Calculated properties

## pyrochlore yttrium hafnate
PBEsol ΔSCF, scaled to measurement results
estimated position of the lowest-energy 4f–5d absorption of trivalent cerium: 3.49 eV